Calculated properties

* monoclinic Al3 P1 S3 (#8), start: r²SCAN: G₀W₀@r2SCAN minimum direct gap from r²SCAN-based G₀W₀ 3.08 eV, difference between the direct and fundamental band gaps (G0W0 from r2SCAN) 0.02 eV
* tetragonal aluminium niobate (AlNbO4) (#113): G₀W₀@r2SCAN minimum direct gap from r²SCAN-based G₀W₀ 4.13 eV, difference between the direct and fundamental band gaps (G0W0 from r2SCAN) 0.00 eV
* cubic Ag3 I4 Li1 (#215), start: r²SCAN: G₀W₀@r2SCAN minimum direct gap from r²SCAN-based G₀W₀ 3.52 eV, difference between the direct and fundamental band gaps (G0W0 from r2SCAN) 0.00 eV
* cubic barium indium tantalate (Ba2InTaO6) (#225), start: r²SCAN: G₀W₀@r2SCAN minimum direct gap from r²SCAN-based G₀W₀ 6.42 eV, difference between the direct and fundamental band gaps (G0W0 from r2SCAN) 0.02 eV
* spinel ZnSc2Se4: G₀W₀@r2SCAN minimum direct gap from r²SCAN-based G₀W₀ 1.54 eV, difference between the direct and fundamental band gaps (G0W0 from r2SCAN) 0.00 eV [experimental value: band gap 1.35 eV (powder, diffuse reflectance)]
* trigonal La1 Li3 P2 (#164), start: r²SCAN: G₀W₀@r2SCAN minimum direct gap from r²SCAN-based G₀W₀ 1.54 eV, difference between the direct and fundamental band gaps (G0W0 from r2SCAN) 0.50 eV
* monoclinic lithium hydrogen sulfide (LiHS) (#5), start: r²SCAN: G₀W₀@r2SCAN minimum direct gap from r²SCAN-based G₀W₀ 6.57 eV, difference between the direct and fundamental band gaps (G0W0 from r2SCAN) 0.00 eV
* rhombohedral rubidium germanium bromide (RbGeBr3) (#160), start: r²SCAN: G₀W₀@r2SCAN minimum direct gap from r²SCAN-based G₀W₀ 1.87 eV, difference between the direct and fundamental band gaps (G0W0 from r2SCAN) 0.00 eV